First-principles data

We ran DFT (PBE) on Na2CuClBr2 (P3m1) and found that its V/N is 23 Å³ per atom.
When the Fe-Ni-Co-Ga compound Fe3Ni2Co3Ga2 (P4mm) is calculated with DFT (PBE), the formation energy from the elements is -0.1 eV atom⁻¹.
When the Cr-Co-Ir compound Cr3Co3Ir2 (P-6m2) (+1.6% biaxial strain in the (0001) plane, other dimensions held) is calculated with PET-MAD-S 1.6 (machine-learned potential), the strain energy is 9.218 meV/atom and the mean in-plane stress σ_∥ (positive = tensile) is 7.612 GPa.
When Li2GeWSe6 (R3) is calculated with DFT (PBEsol), the V/N is 22 Å³ per atom.
We ran revPBE on ordered CoNiSi0.5Ge0.5 (Pm) (+1.5% uniaxial strain along [001], other dimensions held) (remark: doubtful) and found that its density of states N(E) averaged over approximately E_F ± 0.4 eV is 0.761 states/eV per atom.
When Ti2SiV (P4/mmm) is calculated with DFT (PBEsol), the calculated density is 5.105 g/cm^3, the mean NN distance is 2.658 angstrom, the cell length a is 4.099 angstrom, the c-axis length is 3.384 angstrom and the ⟨d_NN⟩ (V site, 12-fold coordination) is 2.738 angstrom.
When layered alpha-LiAlO2 (+1% uniaxial strain along [0001]) is calculated with rigid-ion Morse (force field), the V/N is 8 Å³ per atom. In the lab, unstrained LiAlO2 (P41212) shows a volume of 10.43 Å³/atom (345 K, diffraction).
When HfSi2C3 (P6_3mc) is calculated with GLLB-SC, the directionally averaged hole effective mass (harmonic mean) is 0.551 m_0.
We ran DFT (PBE) on V3S4 (vanadium sulfide) (C2/m) (spins ferromagnetic) and found that its magnetization M is 0.3 Bohr magnetons per atom.
We ran EAM (force field) on the Pt-Pd compound Pt3Pd5 (Cmm2) (+1% biaxial strain in the (001) plane) and found that its strain energy is 2.912 meV/atom and its mean in-plane stress σ_∥ (positive = tensile) is 3.146 GPa.
We ran r2SCAN meta-GGA on W2MoSi6 (C222) (+1% biaxial strain in the (001) plane) and found that its V/N is 14 Å³ per atom.
When V2CSi (R-3m) (on the lattice of Nb2CSi) is calculated with DFT (PBE), the density of states N(E) averaged over approximately E_F ± 0.2 eV is 1.089 states/eV per atom and the average Fermi velocity is 2.754 10⁵ m/s.
We ran PET-OMat-S+D3(BJ) (machine-learned potential) on ZrPCl (P3m1) and found that its lowest optical phonon frequency at Γ (imaginary shown as negative) is 125.7 cm-1.
We ran optB88-vdW on GaSb3Se3Te3 (Cm) (remark: doubtful) and found that its density of states N(E) averaged over approximately E_F ± 0.2 eV is 0.104 states/eV per atom.
We ran rVV10 on BiSbAs2O8 (Pm) (remark: without LO-TO splitting) and found that its highest phonon wavenumber at q = 0 (without LO–TO splitting) is 835 cm-1.
We ran SevenNet-l3i5 (machine-learned potential) on LaAlSe3 (lanthanum aluminum selenide) (P6_3/mmc) and found that its V/N is 28 Å³ per atom.
We ran DFT (PBEsol) on MoSiC2 (P3m1) (at 16 GPa) and found that its cell length a is 3.024 angstrom, its c-axis length is 10.83 angstrom, its calculated density is 5.736 g/cm^3, its mean NN distance is 1.887 angstrom, its minimum first-shell coordination distance d_min of C is 1.838 angstrom and its distance from C to its farthest first-shell neighbor is 2.055 angstrom.
When SrAl2B2O7 (R32) is calculated with r2SCAN meta-GGA, the calculated density is 2.726 g/cm^3, the mean NN distance is 1.548 angstrom, the cell length a is 4.910 angstrom, the c-axis length is 24.09 angstrom and the ⟨d_NN⟩ (Sr site, 6-fold coordination) is 2.556 angstrom. Measurements on it find a = 4.904, c = 23.935 Å (diffraction).
We ran optB88-vdW on ordered W0.5Mo0.5Te2 (Cc) (remark: doubtful) and found that its electron effective mass m* is 0.60 m_0.
We ran rev-vdW-DF2 on HfSiCSn (P3m1) and found that its density of states N(E) averaged over approximately E_F ± 0.4 eV is 0.443 states/eV per atom.
We ran r2SCAN meta-GGA on CsCl-type RuSi (Pm-3m) and found that its V/N is 12 Å³ per atom.
We ran DFT (PBEsol) on NaAgB2S4 (I422) and found that its calculated density is 3.729 g/cm^3, its mean NN distance is 2.116 angstrom, its cell length a is 6.873 angstrom, its c-axis length is 5.293 angstrom and its ⟨d_NN⟩ (S site, 2-fold coordination) is 1.940 angstrom.
When NbWMo2S8 (niobium tungsten molybdenum sulfide) (Cm) (at 6 GPa) is calculated with GFN1-xTB (tight binding), the density of states N(E) averaged over approximately E_F ± 0.4 eV is 0.311 states/eV per atom.
When an ultrathin sheet of ReNbS2Te2 (+2.4% biaxial strain in its plane) is calculated with DFT (PBE) (remark: doubtful), the E_vac − E_CBM is 3.8 eV.
When Mg4HfTiO8 (P2221) (+2.4% biaxial strain in the (001) plane) is calculated with SevenNet-0 (machine-learned potential), the V/N is 12 Å³ per atom.
When RbFeInF6 (rubidium iron indium fluoride) (Imma) is calculated with PBE+U, the magnetization M is 0.0 Bohr magnetons per atom.
We ran DFT-LDA on a sheet of ZnGeBr6 and found that its E_vac − E_CBM is 5.5 eV.
We ran DFT (PBEsol) on GaAlNAs (P3m1) (+3% uniaxial strain along [1-100]) and found that its density of states N(E) averaged over approximately E_F ± 0.2 eV is 0.133 states/eV per atom and its uniaxial normal stress (compression negative) is 2.037 GPa.
When K4HgP2 (R-3m) is calculated with r2SCAN meta-GGA, the calculated bandgap is 1.2 eV.
When bcc Ba is calculated with DFT (PBEsol), the B_0 is 9 GPa. Experiment gives it a bulk modulus of 10.3 GPa (300 K).
We ran DFT (PBE) on BaPO3 (P2_1/c) (+1.5% uniaxial strain along [100]) and found that its V/N is 18 Å³ per atom.
We ran r2SCAN meta-GGA on the Li-Ni-Cu-Ga compound LiNi3Cu3Ga (Amm2) and found that its V/N is 11 Å³ per atom.